Simulation summary

Task: estimate the r2SCAN+D3 result for Bi4Ge3O12 in I-43d.
Answer: static dielectric constant ε$_{0}$ 16
When it is measured, the static permittivity is 16 (eulytine, single crystal).

Task: estimate the SCAN result for rocksalt vanadium nitride in Fm-3m.
Answer: ΔH$_{f}$ -1.2 eV per atom
When it is measured, the formation enthalpy is -217.2 kJ/mol (298 K).

Task: estimate the revTPSS result for KBaB5O9 in P21/c.
Answer: ΔH$_{f}$ -2.6 eV per atom

Task: estimate the RPBE result for rhombohedral perovskite cesium germanium chloride (remark: it relaxed far from the starting structure).
Answer: lattice parameter a 7.863 angstrom and unit-cell edge length c 12.325 angstrom

Q: What does rVV10 give for monoclinic MnWO4 (manganese tungstate) in P2/c?
A: The elastic stiffness c33 is 260 GPa, the elastic stiffness c44 is 65.2 GPa and the elastic stiffness c66 is 40.6 GPa.

Q: What does vdW-DF-cx give for cubic Laves phase GdAl$_{2}$?
A: The site-resolved spin magnetic moment of Gd is 7.15 μ_B.

Task: estimate the HSE06+D3 result for Tl2TeI6 in P21/c.
Answer: theoretical energy gap 2.0 eV
In the lab, it shows an optical gap of 1.47 eV (optical).

Task: estimate the revPBE result for B2 cesium chloride.
Answer: high-frequency dielectric constant ε$_{∞}$ 2.54
As measured, it has an electronic permittivity of 2.6.

Task: estimate the DFT (r2SCAN) result for LaRu4P12 in Im-3.
Answer: orientation-averaged shear modulus G 111 GPa, polycrystalline elastic modulus E 274 GPa, elastic stiffness c11 318 GPa and elastic stiffness c33 318 GPa

Q: What does revPBE give for B2 YMg?
A: The incompressibility is 40 GPa.
Measurements on it find a bulk modulus of 42 GPa (Voigt average from measured stiffnesses).

Task: estimate the AM05 result for PbVO$_{3}$Cl in Pnma.
Answer: lattice parameter a 10.419 angstrom, b-axis lattice constant 5.276 angstrom and unit-cell edge length c 7.249 angstrom
Experimentally, PbVO3Cl (Pnma) has a = 10.03, b = 5.273, c = 7.173 Å (295 K, powder X-ray diffraction, on the paper's own axes).

Task: estimate the hybrid DFT (HSE06) result for magnesium aluminate spinel.
Answer: ΔH$_{f}$ -3.1 eV per atom
As measured, MgAl2O4 (Fd-3m) has a formation enthalpy of -2307.8 kJ/mol (spinel).